DFT-HSE06 run on LiAgGa2O4 [P6_3/mmc, no. 194] finished: theoretical band gap E_g = 2.99 eV
DFT-HSE06 run on Ca2LaAl3Sn2O12 [I4_1/acd, no. 142] finished: theoretical band gap E_g = 5.55 eV
DFT-HSE06 run on SrGdScZrS6 [Pmc2_1, no. 26] finished: theoretical band gap E_g = 1.02 eV
DFT-HSE06 run on yttrium metaborate (YB3O6) [Ibam, no. 72] finished: theoretical band gap E_g = 6.91 eV
r2SCAN+rVV10 run on MgCd3Te4 [P-43m] finished: theoretical band gap E_g = 1.63 eV
DD-r2SCANH with spin-orbit coupling run on zinc tantalate (ZnTa2O6) [P4_2/mnm, no. 136] finished: theoretical band gap E_g = 5.12 eV [expt.: ZnTa2O6 (Pbcn): band gap 4.36 eV]
DFT-r2SCAN run on NiSn4 [I4_1/amd, no. 141] finished: theoretical band gap E_g = 0.00 eV
DFT-HSE06 run on Ba7CuFe8As16O44 [Pm] finished: theoretical band gap E_g = 2.75 eV
DD-r2SCANH with spin-orbit coupling run on Pb2CdS3 [P-3m1] finished: theoretical band gap E_g = 1.07 eV
DFT-HSE06 run on Cs6ZnAs2Se [R-3m, no. 166] finished: theoretical band gap E_g = 1.54 eV
DFT-HSE06 run on HgIn2Se4 [Fd-3m] finished: theoretical band gap E_g = 0.38 eV [expt.: HgIn2Se4 (I-4): band gap 1.45 eV]
DFT-HSE06 run on MgGa2SnAs4 [I-42m, no. 121] finished: theoretical band gap E_g = 1.17 eV